C10H9BrCuNS (P-1): calculated and measured properties

Volume. Calculations give 11.1 Å³/atom with r2SCAN+rVV10. In the lab it is 11.97 Å³/atom (293 K, diffraction).